Calculated properties

K<sub>2</sub>Li<sub>2</sub>SnTe<sub>4</sub>, thin (110)-oriented layer, around 9 Å in thickness, indices relative to the ordered structure's axes | TM | E<sub>vac</sub> − E<sub>CBM</sub>: 3.96 eV
InAl4N2P3 (R3m), (11-20) surface, 3.6 Å film | r²SCAN+rVV10 | E<sub>vac</sub> − E<sub>CBM</sub>: 3.55 eV
12H-cadmium diiodide (No. 164), nanosheet, 2-layer | HSEsol | E<sub>vac</sub> − E<sub>CBM</sub>: 3.73 eV
Y<sub>5</sub>SbBi<sub>4</sub> (100) (No. 71), 4.4 Å thick film | r2SCAN | E<sub>vac</sub> − E<sub>CBM</sub>: 3.60 eV
Al<sub>2</sub>SbBi (110) (No. 122), 4.4 Å thick film | TASK | E<sub>vac</sub> − E<sub>CBM</sub>: 3.06 eV
In<sub>2</sub>Ga<sub>2</sub>AlN<sub>5</sub> (100) (No. 5), 11.1 Å thick film | r2SCAN | E<sub>vac</sub> − E<sub>CBM</sub>: 3.65 eV
PdGeS<sub>3</sub> (No. 36), nanosheet, 3-layer | rev-vdW-DF2 | E<sub>vac</sub> − E<sub>CBM</sub>: 5.01 eV
lanthanum diselenide (LaSe<sub>2</sub>) (No. 14), (001) slab, 12.6 Å thick film | HSE06 | E<sub>vac</sub> − E<sub>CBM</sub>: 3.40 eV
wurtzite cadmium(II) telluride (10-10) (No. 186), 7.9 Å thick film | LDA | E<sub>vac</sub> − E<sub>CBM</sub>: 4.12 eV; vs lab value: CdTe (F-43m): electron affinity = 4.28 eV
RhGaSe<sub>3</sub>, nanosheet | HSE06 | E<sub>vac</sub> − E<sub>CBM</sub>: 4.44 eV
InAl<sub>3</sub>Sb<sub>4</sub> (11-20) (No. 160), 11.1 Å thick film | PBEsol | E<sub>vac</sub> − E<sub>CBM</sub>: 4.31 eV
Ba2SrS3, (100) film, about 11 Å thick ({110} on the underlying cubic axes) | PBEsol | E<sub>vac</sub> − E<sub>CBM</sub>: 2.12 eV